Simulation summary

r2SCAN meta-GGA predicts that Cs2TcO4 (Pnma) has a largest spin moment within a sphere of 0.40 μB and a best other order less best altermagnet of -0.5 meV per magnetic atom.
r2SCAN meta-GGA gives monoclinic Zr3Ti2Co4 (C2/m, monoclinic) a largest spin moment within a sphere of 0.44 μB.
r2SCAN meta-GGA gives orthorhombic MnIrSi (Pnma, orthorhombic) a largest spin moment within a sphere of 3.86 μB and a best other order less best altermagnet of -101 meV per magnetic atom. Experiment gives MnIrSi (Pnma) an ordered moment of 3.8 μB (for Mn, non-collinear cycloidal magnetic structure, neutron scattering).
r²SCAN+U predicts that monoclinic ZnFeAs2O7 (P2_1/c, monoclinic) has a largest spin moment within a sphere of 3.37 μB and a best other order less best altermagnet of -0.9 meV per magnetic atom.
r²SCAN+U predicts that triclinic CaFeP2O7 (P-1, triclinic) has a largest spin moment within a sphere of 3.42 μB.
r²SCAN+rVV10 gives Cs2KNp2S7 (I4/mmm) a largest spin moment within a sphere of 2.00 μB.
r2SCAN meta-GGA predicts that Ti2FeCoIr2In2 (P-4m2) has a largest spin moment within a sphere of 2.59 μB.
r2SCAN meta-GGA predicts that orthorhombic RaFeN3 (Cmcm, orthorhombic) has a largest spin moment within a sphere of 2.51 μB.
r²SCAN+U predicts that Sr3LaMn2Ti2O12 (P1) has a largest spin moment within a sphere of 3.17 μB.
r²SCAN+U predicts that orthorhombic lithium cobalt orthosilicate (Pna2_1, orthorhombic) has a largest spin moment within a sphere of 2.50 μB and a best other order less best altermagnet of -3.0 meV per magnetic atom.
r2SCAN meta-GGA predicts that tetragonal BiAlCrO6 (P4_2nm, tetragonal) has a largest spin moment within a sphere of 1.67 μB and a best other order less best altermagnet of -4.6 meV per magnetic atom.
r²SCAN+U gives monoclinic RbMn(SO4)2 (C2/m, monoclinic) a largest spin moment within a sphere of 3.45 μB.
r2SCAN meta-GGA predicts that monoclinic MnIr2Ga8 (C2/m, monoclinic) has a largest spin moment within a sphere of 2.03 μB.
r2SCAN meta-GGA gives tetragonal EuNi2As2 (I4/mmm, tetragonal) a largest spin moment within a sphere of 6.75 μB.
r2SCAN meta-GGA predicts that orthorhombic YCrSi2 (Cmcm, orthorhombic) has a largest spin moment within a sphere of 2.88 μB.
r2SCAN meta-GGA predicts that orthorhombic Fe2CoAl2B2 (Cmmm, orthorhombic) has a largest spin moment within a sphere of 1.82 μB.
r2SCAN meta-GGA gives Sc2Cr3Ge4 (P21/c) a largest spin moment within a sphere of 2.99 μB, a mean spin splitting in the top 1 eV of filled states of 0.044 eV, a mean spin splitting in the bottom 1 eV of empty states of 0.050 eV, a largest spin polarisation of a current of 35 % and a best other order less best altermagnet of 1.9 meV per magnetic atom.
r2SCAN meta-GGA predicts that tetragonal ScCo2RhC (P4/mmm, tetragonal) has a largest spin moment within a sphere of 1.26 μB, a mean spin splitting in the top 1 eV of filled states of 0.261 eV, a mean spin splitting in the bottom 1 eV of empty states of 0.37 eV, a largest spin polarisation of a current of 32 % and a best other order less best altermagnet of 3.6 meV per magnetic atom.
r2SCAN meta-GGA predicts that hexagonal CrMnGaC (P-6m2, hexagonal) has a largest spin moment within a sphere of 2.67 μB and a best other order less best altermagnet of -24 meV per magnetic atom.
r2SCAN meta-GGA predicts that monoclinic Ce2AlGe6 (C2/m, monoclinic) has a largest spin moment within a sphere of 0.98 μB and a best other order less best altermagnet of -0.6 meV per magnetic atom.
r2SCAN meta-GGA predicts that ZrTi2Ta (P4/mmm) has a largest spin moment within a sphere of 1.14 μB.
r2SCAN meta-GGA predicts that NbMn4Zn (F-43m) has a largest spin moment within a sphere of 2.50 μB and a best other order less best altermagnet of -66 meV per magnetic atom.
r2SCAN meta-GGA gives UPdSn (P63/mmc) a largest spin moment within a sphere of 2.49 μB and a best other order less best altermagnet of -309 meV per magnetic atom. Experimentally, UPdSn (antiferromagnetic phase, P63mc) has an ordered moment of 2 μB (for U).
r2SCAN meta-GGA gives tetragonal Fe3IrPt2 (P4/mmm, tetragonal) a largest spin moment within a sphere of 3.37 μB.